DFT results

Within revTPSS, a sheet of MoTe2 (P-6m2) (1 layer) is found to have an ionization energy of 5.0 eV. In experiments on MoTe2 (P63/mmc), the ionisation energy is 4.9 eV ((0001) face, photoemission).
The (11-20) surface plane of Li2KAsBr6 (R-3, no. 148) (13.4 Å film) was studied in TASK, where its ionization energy equals 7.0 eV.
The (010) surface plane of AlInPAs (Cm, no. 8) (4.1 Å film) was studied in sX-LDA, where its ionization energy equals 6.0 eV.
The (110) surface plane of InPt2Hf2Sb (I-42d, no. 122) (4.5 Å film) was studied in HSE06, where its ionization energy equals 4.1 eV.
The (010) surface plane of Ca3BaGe2 (Pmc21, no. 26) (9.0 Å film) was studied in TM, where its ionization energy equals 2.8 eV.
The (100) surface plane of ThCl4 (I41/a, no. 88) (12.9 Å film) was studied in HISS, where its ionization energy equals 9.8 eV.
The (010) surface plane of Ca5SrSe6 (C2/m, no. 12) (12.6 Å film) was studied in r2SCAN+D3(BJ), where its ionization energy equals 4.6 eV.
The (11-20) surface plane of CdS (R3m, no. 160) (8.2 Å film) was studied in r²SCAN, where its ionization energy equals 6.3 eV. Measurements on CdS (P63mc) find an ionisation energy of 7.26 eV (photoemission).
Within HSE06, a 2D sheet of PtSn2Se6 (R-3, no. 148) (1 layer) is found to have an ionization energy of 6.6 eV.
A 2D sheet of GaIn5TeSe5 (Cm, no. 8) (2 layers) was studied in TASK (remark: doubtful), where its ionization energy equals 5.7 eV.
The (110) surface plane of SrCO3 (Ama2, no. 40) (5.4 Å film) was studied in LDA, where its ionization energy equals 5.8 eV.
A (110)-oriented film of SnCdSb2 (about 14 Å thick) was studied in PBEsol, where its ionization energy equals 4.6 eV.
A 2D sheet of Ga6Te5Se (Cm, no. 8) (2 layers) was studied in TASK (remark: doubtful), where its ionization energy equals 5.1 eV.
The (001) surface plane of NaSO2 (P2/c, no. 13) (5.8 Å film) was studied in HLE17, where its ionization energy equals 6.1 eV.
The (100) surface plane of KHS (Cmcm, no. 63) (7.0 Å film) was studied in mTASK, where its ionization energy equals 4.5 eV.
Within WC, a (001)-oriented film of MgBaS2 (about 9 Å thick (on the ordered crystal's own axes), with Sr for the outermost Ba) is found to have an ionization energy of 4.5 eV.
The (001) surface of LiFeSn2O6 (C2/c) (5.5 Å film) was studied in HSE06 (remark: not the ground state), where its ionization energy equals 7.4 eV.
The (110) surface of In2SbBi (I-42d) (9.4 Å film) was studied in HSE06, where its ionization energy equals 4.6 eV.
Within PBEsol, the (010) surface of Cd3HgSeTe3 (Cm) (11.3 Å film) is found to have an ionization energy of 5.2 eV.
The (100) surface plane of InP (P42/mnm, no. 136) (17.9 Å film) was studied in r²SCAN, where its ionization energy equals 5.5 eV. In experiments on InP (F-43m), the ionisation energy is 5.65 eV ((100) face, cleaned and annealed surface, UV photoemission).
Within PBEsol, the (110) surface plane of Ba2PN3 (Cmcm, no. 63) (10.9 Å film) is found to have an ionization energy of 2.5 eV.
A 2D sheet of SnVHf2Se8 (P2/m, no. 10) (2 layers) was studied in r2SCAN+D3(BJ) (remark: not the ground state), where its ionization energy equals 5.9 eV.
Within sX-LDA, the (001) surface plane of weissbergite (TlSbS2) (P-1, no. 2) (11.2 Å film) is found to have an ionization energy of 5.6 eV.
A neutral S monovacancy (next to 3 Al and 1 Ga) in a sheet of AlGaS3 (20-atom cell) was studied in PBEsol (remark: doubtful), where its ionization energy equals 6.2 eV.